ordered Mg0.4Cd0.6S [Cmc21] by HSE06 → calculated direct gap E_g^dir 3.12 eV, calculated band gap with SOC 3.09 eV
SiO2 (silicon dioxide) [Cmc21] by HSE06 → calculated direct gap E_g^dir 7.68 eV [experiment: SiO2 (P42/mnm): optical gap = 8.75 eV (single crystal, 290 K, optical absorption threshold)]
B13O6S9 [P321] by HSE06 → calculated direct gap E_g^dir 4.03 eV
ZnGe2(NH3)2(CH3)2SeS3 [P1] by HSE06 → calculated direct gap E_g^dir 3.72 eV, theoretical density 1.65 g/cc, energy above the lowest-energy combination of other phases 15 meV per atom
BiMnO3 (bismuth manganese trioxide) [P63cm] by HSE06 → calculated direct gap E_g^dir 1.67 eV [experiment: BiMnO3 (monoclinic distorted perovskite, C2/c): band gap = 0.9 eV (powder, soft X-ray emission and absorption)]
ZnAlSbSe [Pca21] by HSE06 → calculated direct gap E_g^dir 2.22 eV
cesium copper gallium iodide (Cs2CuGaI6) [Imm2] by HSE06 → calculated direct gap E_g^dir 1.83 eV
Cd2NiO2(OH)2 [R-3m] by HSE06 → calculated direct gap E_g^dir 2.33 eV, theoretical density 6.22 g/cc, energy above the lowest-energy combination of other phases 84 meV per atom
Li2C2O4·10H2O [C2/m] by HSE06 → calculated direct gap E_g^dir 5.43 eV
lutetium copper magnesium sulfide (Lu2Cu2MgS5) [Cmcm] by r2SCAN+rVV10 → calculated direct gap E_g^dir 1.83 eV
KLiLa5MoTc4O18 [P1] by HSE06 → calculated direct gap E_g^dir 1.63 eV, theoretical density 6.72 g/cc, energy above the lowest-energy combination of other phases 32 meV per atom
lanthanum oxide (LaO2) [C2/m] by HSE06 → calculated direct gap E_g^dir 1.05 eV
sodium iron ruthenium oxide (Na2Fe2Ru2O9) [P-3c1] by HSE06 → calculated direct gap E_g^dir 2.45 eV
Rh(NO2)3 [R-3] by r2SCANh → calculated direct gap E_g^dir 3.18 eV, theoretical density 3.52 g/cc, energy above the lowest-energy combination of other phases 26 meV per atom
spinel magnesium thioaluminate by r2SCANh → calculated direct gap E_g^dir 3.62 eV, theoretical density 2.61 g/cc [experiment: MgAl2S4 (Pnma): band gap = 4.14 eV (single crystal, 300 K, optical energy gap)]
MnGeS3 [P21] by r2SCAN+rVV10 → calculated direct gap E_g^dir 2.23 eV